First-principles data

LaLuMgO₄ [I4mm], at 9 GPa by DFT (r2SCAN) => change in volume -5.062 %
CNSc₂ [R3̄m] by PET-OMat-S (machine-learned potential) => shear modulus (Hill average) 78.86 GPa, Young's modulus (Hill average) 206.1 GPa, elastic constant C11 265.9 GPa, elastic constant C12 152.4 GPa, elastic constant C13 105.0 GPa, elastic constant C33 344.1 GPa
wurtzite AlAs [P63mc], -3% biaxial strain in the (0001) plane by DFT (LDA) (remark: without LO-TO splitting) => top optical phonon 379 cm-1; vs experimental value: unstrained AlAs (zinc blende, F-43m): highest zone-centre phonon 363 cm⁻¹ (Raman)
WC-type CV by DFT (LDA) => net moment 0.0 μB/atom
Ag₂BaSe₄Sn [I222], +3% uniaxial strain along [001] by MACE-MPA-0+D3(BJ) (machine-learned potential) => volume 28 Å³/atom; vs experimental value: unstrained Ag2BaSe4Sn (I222): volume 27.81 Å³/atom (298 K, diffraction)
3C-CSi [F4̄3m], -1.5% biaxial strain in the (111) plane by GFN1-xTB (tight binding) => mean electron mass 0.42 m_e; vs experimental value: unstrained CSi (zincblende, F-43m): electron mass 0.31 m_e
C₂TaTi [Imma] by DFT-PBEsol => energy of formation -0.8 eV/atom
La2ScAlO6 [I4/m], at 4 GPa by DFT-PBE => hole mass (harmonic mean over directions) 0.983 m_e
WP2 [C2/m], +1.6% uniaxial strain along [010] by SCAN => density of states within about 0.2 eV of the Fermi level 0.258 states/eV per atom
AlCu [P6̄m2], +2.4% biaxial strain in the (0001) plane by EAM (force field) (remark: doubtful: it relaxed to a cell whose proportions differ from the given one's by over 8%) => energy relative to the unstrained cell 7.659 meV/atom, mean in-plane stress, positive in tension 3.527 GPa
N₅NbZr₄ [R3̄m] by DFT-PBEsol => density of states within about 0.2 eV of the Fermi level 0.360 states/eV per atom
Mo₂S₂SeTe [P3m1], +1.5% biaxial strain in the (0001) plane by DFT (LDA) => volume 20 Å³/atom